| compound | symmetry | system | method | theoretical band gap [eV] | expt. |
|---|---|---|---|---|---|
| ZrTiN2O | C2/m | - | HSE06 hybrid DFT | 1.57 | - |
| trigonal Hf2CN4 | P-3m1 | -1% uniaxial strain along [0001] | HSE06 hybrid DFT | 3.55 | - |
| orthorhombic ordered Cd0.25Zn0.25Hg0.5S0.25Te0.75 | Amm2 | - | HISS | 1.02 | - |
| ZnIn2GeN4 | I-42m | - | PBE0 | 2.15 | - |
| cubic BeCd3S4 | P-43m | -0.5% biaxial strain in the (001) plane | M08-HX | 4.86 | - |
| orthorhombic bismuth tantalate (BiTaO4) | Pnc2 | - | WC | 3.26 | BiTaO4 (P-1): band gap 3.06 eV (powder, UV-vis diffuse reflectance) |
| monoclinic ScHfZr3 | Cm | +1.6% biaxial strain in the (001) plane | vdW-DF2 | 0.00 | - |
| MgZn2In2O6 | R3m | on the lattice of CdZn2In2O6 | r2SCAN meta-GGA | 1.08 | - |